Simulation summary

| Compound | Symmetry | System | Theory | Remark | Result | observed |
|---|---|---|---|---|---|---|
| CdO | Fm-3m | -1.2% biaxial strain in the (001) plane | DFT-HSE06 | - | volume 12.9 A^3/atom | unstrained CdO (Fm-3m): volume = 12.94 Å³/atom (diffraction) |
| ordered SnS0.4Te0.6 | No. 8 | - | DFT-PBEsol | - | volume 27.8 A^3/atom | - |
| PbS4Sn2Zn | No. 8 | - | DFT-PBEsol | doubtful | ε(0) 34.1 | - |
| Al5AsGaP5 | No. 8 | under 2 GPa | DFT-HSE06 | - | calculated bandgap 2.13 eV | - |
| Li2TiI6 | R-3 | - | r²SCAN+D3(BJ) | without LO-TO splitting | ω_max(Γ) 275 1/cm | - |
| Ba2KOSb | No. 123 | - | MACE-MPA-0 (machine-learned potential) | - | compression modulus 43 GPa | - |
| LaO6TaZr | No. 163 | - | r²SCAN+D3(BJ)-ATM | - | lowest zone-center optical phonon frequency (negative if imaginary) 71.16 1/cm; one-third of the trace of the high-frequency dielectric tensor 4.198; mean long-wavelength refractive index 2.049; birefringence Δn (ne − no) -0.175 | - |
| ordered Cd0.5Hg0.5S0.5Te0.5 | No. 160 | - | DFT-r2SCAN | - | volume 30.3 A^3/atom | - |
| AsCdPPb | No. 24 | - | DFT-PBEsol | - | volume 28.0 A^3/atom | - |
| Al3PtRu2 | No. 65 | - | mBEEF | - | calculated bandgap 0.00 eV | - |
| NaGaO2 | I-42d | -2% biaxial strain in the (100) plane | mBJ | - | calculated smallest direct gap 5.493 eV | - |
| CaCs2Se2 | No. 72 | - | DFT-PBEsol | - | hole effective mass (harmonic mean over directions) 1.042 m₀; Voigt–Reuss–Hill shear modulus 5.38 GPa; modulus of elasticity (Hill average) 14.65 GPa; Poisson's ratio (Voigt–Reuss–Hill average) 0.361; longitudinal wave speed cL in a polycrystal 2.547 km/s | - |
| ordered In0.5Al0.5Cl3 | No. 5 | -0.5% equibiaxial strain in (001) | PET-MAD-S 1.6+D3(BJ) (machine-learned potential) | without LO-TO splitting | ω_max(Γ) 376 1/cm | - |
| AlCuGe | No. 216 | - | DFT (LDA) | - | lowest zone-center optical phonon frequency (negative if imaginary) 121.8 1/cm | - |
| Ni2PtSc | No. 123 | under 10 GPa | DFT-HSE06 | - | calculated bandgap 0.00 eV | - |
| AlCuGa2La | No. 42 | - | DFT-HSE06 | - | mean density of states in a window of roughly ±0.4 eV centred on EF 0.269 states/eV per atom; ω_max(Γ) of the simulation cell 313.0 1/cm; mixing energy relative to LaCuGa3 and LaCuAl3 in the I4mm structure 23.31 meV per atom | - |
| B2NP | No. 156 | under 16 GPa | DFT-HSE06 | - | volume strain εV -5.940 % | - |
| Au3Pd | No. 139 | - | SCAN | - | formation energy per atom -0.10 eV per atom | Au3Pd (alloy, Fm-3m): formation enthalpy = -32 kJ/mol (298 K, direct reaction calorimetry) |
| HP1-S2Si | - | under 4 GPa | r²SCAN50 | - | calculated bandgap 6.08 eV | - |
| IrMnNiV | No. 47 | uniaxial [100] strain of +1% | r²SCAN+rVV10 | doubtful | volume 12.7 A^3/atom | - |
| BaCa2F6 | Immm | - | PET-MAD-S 1.6 (machine-learned potential) | - | lowest zone-center optical phonon frequency (negative if imaginary) 110.3 1/cm | - |
| Nb | No. 227 | - | DFT-r2SCAN | - | compression modulus 178 GPa | Nb (bcc, Im-3m): bulk modulus = 170.3 GPa |
| NiPd3Ag | C2/c | - | DFT-HSE06 | - | net magnetization 0.37 μ_B/atom | - |
| K2MgSnS4 | I-42m | on the lattice of K2MgGeS4 | DFT-r2SCAN | - | lowest zone-center optical phonon frequency (negative if imaginary) 94.22 1/cm; one-third of the trace of the high-frequency dielectric tensor 4.261; mean long-wavelength refractive index 2.064; birefringence Δn (ne − no) 0.135 | - |